DFT results

When cubic LuBa<sub>2</sub>SbO<sub>6</sub> [Fm-3m, No. 225] is calculated with HSE, the computed minimum direct energy gap is 5.50 eV and the calculated density is 7.59 g/cm3.
When monoclinic TaSr<sub>2</sub>Na<sub>3</sub>O<sub>6</sub> [C2/m, No. 12] is calculated with HSE, the computed minimum direct energy gap is 5.26 eV, the computed SOC-corrected band gap is 5.25 eV, the calculated density is 5.03 g/cm3 and the energy above the lowest-energy combination of other phases is 14 meV atom⁻¹.
We ran r²SCAN on tetragonal AgCsF<sub>2</sub> [P4/mmm, No. 123] and found that its computed minimum direct energy gap is 3.90 eV.
We ran r²SCAN+U on rhombohedral IrNiMg<sub>2</sub>O<sub>6</sub> [R3, No. 146] and found that its computed minimum direct energy gap is 0.62 eV.
When AgAlCl4 [P-42c] is calculated with HSE, the computed minimum direct energy gap is 5.26 eV, the calculated density is 2.37 g/cm3 and the energy above the lowest-energy combination of other phases is -51 meV atom⁻¹.
Measurements on Cu3KS2 (CsAg3S2 type, C2/m) find a density of 4.46 g/cm³ (X-ray density, X-ray diffraction). Measurements on Cu3KS2 (C2/m) find a band gap of 1.46 eV (powder, UV-vis absorption). When hexagonal Cu<sub>3</sub>KS<sub>2</sub> [P6<sub>3</sub>/mmc, No. 194] is calculated with HSE, the computed minimum direct energy gap is 2.41 eV and the calculated density is 3.05 g/cm3.
When anti-K2NiF4-type Ca<sub>4</sub>P<sub>2</sub>O is calculated with HSE, the computed minimum direct energy gap is 2.27 eV.
When monoclinic Ni<sub>3</sub>Na<sub>2</sub>O<sub>6</sub> [C2/m, No. 12] is calculated with HSE, the computed minimum direct energy gap is 2.19 eV and the calculated density is 4.64 g/cm3.
When cubic PtSr [Fm-3m, No. 225] is calculated with HSE, the computed minimum direct energy gap is 0.41 eV.
When monoclinic Si<sub>2</sub>B<sub>2</sub>O<sub>7</sub> [C2, No. 5] (non-spin-polarized) is calculated with r²SCAN, the computed minimum direct energy gap is 6.76 eV.
We ran HSE on monoclinic PaRb<sub>2</sub>F<sub>7</sub> [C2/c, No. 15] and found that its computed minimum direct energy gap is 6.40 eV.
As measured, MnO (manganosite, Fm-3m) has a density of 5.365 g/cm³ (from cell volume). When wurtzite manganese(II) oxide is calculated with r²SCANh, the computed minimum direct energy gap is 1.63 eV and the calculated density is 4.53 g/cm3.
We ran r²SCAN on Na2AcBiO4 [C2] and found that its computed minimum direct energy gap is 2.92 eV.
We ran r²SCAN+rVV10 on K2Ca(CO3)2 [R-3m] and found that its computed minimum direct energy gap is 5.13 eV.
We ran GGA-PBE on orthorhombic MgSr<sub>2</sub>Sb<sub>2</sub> [Ibam, No. 72] and found that its computed minimum direct energy gap is 1.04 eV.
When NaReO4 [I41/a] is calculated with HSE, the computed minimum direct energy gap is 5.13 eV.
Experiment gives KNiF3 (Pm-3m) a band gap of 6.2 eV (cubic perovskite, approximate value) and a density of 3.99 g/cm³ (perovskite). When cubic perovskite potassium nickel trifluoride is calculated with HSE, the computed minimum direct energy gap is 6.19 eV, the calculated density is 3.93 g/cm3 and the energy above the lowest-energy combination of other phases is -17 meV atom⁻¹.
We ran HSE on monoclinic P<sub>2</sub>TeO<sub>7</sub> [Cc, No. 9] and found that its computed minimum direct energy gap is 5.39 eV.
When rhombohedral Ag<sub>3</sub>K<sub>3</sub>Sb<sub>2</sub> [R-3m, No. 166] is calculated with HSE, the computed minimum direct energy gap is 1.66 eV.
When orthorhombic SrLiAs [Pnma, No. 62] is calculated with HSE, the computed minimum direct energy gap is 1.71 eV.
When K2Li3AsTe [R-3m] is calculated with HSE, the computed minimum direct energy gap is 0.54 eV.
When Cs4RbBr5 [P4/mmm] is calculated with HSEsol, the computed minimum direct energy gap is 5.55 eV, the calculated density is 4.51 g/cm3 and the energy above the lowest-energy combination of other phases is 14 meV atom⁻¹.
We ran r²SCAN on rhombohedral potassium tetrafluoroferrate(III) [R-3m, No. 166] and found that its computed minimum direct energy gap is 2.26 eV.
We ran r²SCANh on hexagonal AcTlSe<sub>2</sub> [P6<sub>3</sub>/mmc, No. 194] and found that its computed minimum direct energy gap is 3.01 eV, its calculated density is 7.05 g/cm3 and its energy above the lowest-energy combination of other phases is 12 meV atom⁻¹.
We ran HSE on monoclinic AgNaH<sub>2</sub> [C2/c, No. 15] and found that its computed minimum direct energy gap is 2.38 eV.
When tetragonal InLi<sub>5</sub>Te<sub>4</sub> [I-42m, No. 121] is calculated with HSEsol, the computed minimum direct energy gap is 2.27 eV and the calculated density is 4.10 g/cm3.
When monoclinic USb<sub>2</sub>O<sub>6</sub> [C2/m, No. 12] is calculated with HSE, the computed minimum direct energy gap is 2.60 eV.
We ran HSE on half-Heusler PtLuSb [F-43m, No. 216] and found that its computed minimum direct energy gap is 0.53 eV and its computed SOC-corrected band gap is 0.32 eV.
We ran r²SCAN+U on NaNi3O6 [C2/m] and found that its computed minimum direct energy gap is 0.94 eV.
We ran GGA-PBE on monoclinic Mn<sub>3</sub>NaO<sub>6</sub> [Cm, No. 8] and found that its computed minimum direct energy gap is 0.88 eV.
We ran r²SCAN on Cs3Gd2O5 [Pm] and found that its computed minimum direct energy gap is 2.14 eV.
We ran HSE on RbThSbSe [R3m] and found that its computed minimum direct energy gap is 1.67 eV.